Simulation summary

Q: What does SevenNet-l3i5 (machine-learned potential) give for orthorhombic W₄Ru₃Co (Fmmm, orthorhombic)?
A: The atomic volume is 14.7 Å³ per atom.

Q: What does SevenNet-l3i5+D3(BJ) (machine-learned potential) give for monoclinic In₃GaSe₃S (Pm, monoclinic)?
A: The atomic volume is 27.7 Å³ per atom.

Task: estimate the SevenNet-l3i5 (machine-learned potential) result for AuAsO3 (C2/m).
Answer: atomic volume 13.7 Å³ per atom

Task: estimate the DFT-r2SCAN result for monoclinic Ti₂CdAu (P2₁/m, monoclinic).
Answer: atomic volume 17.7 Å³ per atom

Q: What does SevenNet-0 (machine-learned potential) give for KNa5P2 (P-6m2)?
A: The atomic volume is 26.4 Å³ per atom.

Task: estimate the DFT-r2SCAN result for orthorhombic Cu₂HgSiTe₄ (Pmn2₁, orthorhombic).
Answer: atomic volume 28.0 Å³ per atom

Task: estimate the MACE-MPA-0 (machine-learned potential) result for rhombohedral ScInSe₂ (R3m, rhombohedral).
Answer: atomic volume 26.0 Å³ per atom

Q: What does DFT-r2SCAN give for monoclinic Cd₂Nb₂O₇ (C2/m, monoclinic)?
A: The atomic volume is 15.5 Å³ per atom.
When Cd2Nb2O7 (Fd-3m) is measured, the volume is 12.67 Å³/atom (diffraction).

Task: estimate the r2SCAN+rVV10 result for monoclinic TaHf₂S₄Te₂ (Cm, monoclinic).
Answer: atomic volume 24.2 Å³ per atom

Task: estimate the DFT-PBEsol result for cubic NiGe₂ (Fm3̄m, cubic).
Answer: atomic volume 15.2 Å³ per atom

Task: estimate the PET-MAD-S 1.6+D3(BJ) (machine-learned potential) result for tetragonal SrAc₂S₂H₄ (I4/mmm, tetragonal).
Answer: atomic volume 18.8 Å³ per atom

Task: estimate the DFT-PBEsol result for monoclinic YAl₂InN₄ (C2/m, monoclinic).
Answer: atomic volume 10.8 Å³ per atom